DFT results

| Compound | Symmetry | expt. | Functional | Result |
|---|---|---|---|---|
| C14H18BrNOS | P21 | - | r²SCAN+rVV10 | electrons per atom (filled shells, C 2p) 2.9; band centre from the valence band top (filled shells, C 2p) -4.56 eV; electrons per atom (filled shells, H 1s) 0.7; band centre from the valence band top (filled shells, H 1s) -5.23 eV; electrons per atom (filled shells, O 2p) 4.7; band centre from the valence band top (filled shells, O 2p) -3.25 eV |
| C10H6Cl2N2O2 | P21/c | - | HSE06 | calculated least direct gap 3.98 eV; calculated band gap with spin-orbit coupling 3.43 eV |
| Co2GaHf | Fm-3m, no. 225 | saturation moment per atom 0.15 μB | r²SCAN | net moment 0.00 μB per atom |
| CrSi2Zr6 | P-62m, no. 189 | - | r²SCAN | states at the Fermi level per eV per atom of its element (Zr 4d) 0.89; states at the Fermi level per eV per atom of its element (Cr 3d) 0.52; states at the Fermi level per eV per atom of its element (Si 3p) 0.18 |
| LaO6TaTi | C2, no. 5 | - | r²SCAN | nearest neighbours (Ti–O) 1.88 Å; nearest neighbours (Ta–O) 1.92 Å; nearest neighbours (La–O) 2.42 Å |
| Cu4Sn7S16 | R3m | - | r²SCAN | mean Bader basin volume (Cu) 14.3 Å³; mean Bader basin volume (Sn) 14.7 Å³; mean Bader basin volume (S) 25.7 Å³ |
| LaRh3Bi2 | P21/m | - | r²SCAN | width of hyperbolic range 0.00 eV; mean interband ε2 from 800 to 2500 nm 32 |
| AuLa2Ni4P3 | P-4m2, no. 115 | - | r²SCAN | mean Bader charge (La) 1.59 e; mean Bader charge (Ni) -0.03 e; mean Bader charge (Au) -0.60 e; mean Bader charge (P) -0.81 e |
| C9H18N2O3S | P-1 | - | r²SCAN+rVV10 shifted to the HSE06 gap | refractive index at 589 nm (nearly perpendicular to the ab plane) 1.53; refractive index at 589 nm (at 30° from a) 1.64; refractive index at 589 nm (at 10° from b) 1.66 |
| AgIn3Pd2Y3 | P-62m, no. 189 | - | r²SCAN | wavelength (dip in reflectance) 420 nm; reflectance (dip in reflectance) 45 % |
| Cs2RbFe(CN)6 | P21/c | - | r²SCAN | calculated least direct gap 0.97 eV |
| Al2H9Rb3 | P63/mmc, no. 194 | - | r²SCAN shifted to the HSE06 gap | onset of direct absorption at 1 per μm 5.08 eV; calculated onset above band gap 0.90 eV; onset of direct absorption at 10 per μm 5.95 eV; direct absorption at 589 nm 0.00 per μm; efficiency of an ideal solar cell 0.5 μm thick by direct absorption 0.0 % |